DFT results

## InAlP2 (P-4m2)
HSE06 results
calculated widest DOS gap near the Fermi level E_F: 2.155 eV
calculated energy separation between the highest filled and lowest empty states: 2.155 eV
measured: Al0.5In0.5P (alloy, F-43m): smallest direct gap 2.61 eV (film, 6e+17 carriers per cm³, p-type cladding layer in laser structure, photoreflectance)

## Ga2PAs (Pmn2_1), (100) face, slab thickness = 3.9 Å
HSE06@PBE results
calculated min. direct gap: 2.452 eV
measured: GaP0.5As0.5 (alloy, F-43m): smallest direct gap 2.04 eV (polycrystal, 1e+17 carriers per cm³, 300 K, electroreflectance)

## monoclinic CoGe (C2/m), (100) surface, 5.6 Å film
PBEsol results
remark: doubtful: it includes the strain energy of another functional's geometry
surface formation energy: 2.0 J m-2

## LiCuBr2 (Pmn2_1)
PBEsol results
average volume per atom: 23 Å³ per atom

## SnO, substitutional antimony on the tin site in a sheet, 5.56% Sb doping
PBEsol results
density of states within about 0.4 eV of the Fermi energy: 0.167 states/eV per atom

## Ti2SiGe (P2/m), +1.5% biaxial strain in the (001) plane, indexed on the ordered cell
LDA results
density of states within about 0.4 eV of the Fermi energy: 0.638 states/eV per atom

## WReCo2P2 (Pmn2_1), (100) face, slab thickness = 7.6 Å
PBE results
vacuum work function: 5.0 eV

## MoSiC2 (P6_3mc), (11-20) face, slab thickness = 4.7 Å
LDA results
remark: doubtful: it includes the strain energy of another functional's geometry
surface formation energy: 2.1 J m-2

## In2GaAlO6 (R3), neutral indium on the aluminum site, 40-site supercell
HSE06@PBE results
calculated widest DOS gap near the Fermi level E_F: 3.341 eV
calculated energy separation between the highest filled and lowest empty states: 3.341 eV

## Ge2SSe (Pmn2_1), substitutional gallium on the germanium site (next to 3 S), sublattice concentration 1/16
rev-vdW-DF2 results
unit-cell parameter a: 3.744 Å
unit cell dimension b: 10.65 Å
unit-cell parameter c: 4.449 Å
mean distance between the dopant and its 3 nearest neighbours: 2.480 Å
ΔV_atom/V_atom: -0.620 %

## MnZn (Pm-3m)
MACE-MPA-0 (machine-learned potential) results
E_form: 0.0 eV atom⁻¹

## HfNCl (R-3m), atomically thin sheet, layer count 2
r2SCAN+rVV10 results
calculated min. direct gap: 2.879 eV
measured: bulk HfNCl (R-3m): smallest direct gap 4.0 eV (powder, optical spectroscopy)

## TiBrCl3 (P1)
LDA results
remark: doubtful: it includes the strain energy of another functional's geometry
mixing energy relative to TiCl4 and TiBr4 in the C2/c structure: 2.671 meV per atom

## Ga4AlP5 (Imm2)
PBE results
harmonic mean of the directional hole effective masses: 0.229 m₀
G_H: 50.28 GPa
modulus of elasticity (Hill average): 124.1 GPa
Poisson's ratio ν_H in the Hill approximation: 0.234
estimated Vickers hardness (empirical correlation): 7.593 GPa

## HfZrC2 (R-3m), (10-10) face, slab thickness = 5.7 Å
PBE results
remark: doubtful: it includes the strain energy of another functional's geometry
surface formation energy: 3.8 J m-2

## cubic ZnIn2S4 (Fd-3m), neutral Li interstitial, 28-atom cell, from the pure elements
PBE results
defect formation enthalpy ΔH_f: -0.6 eV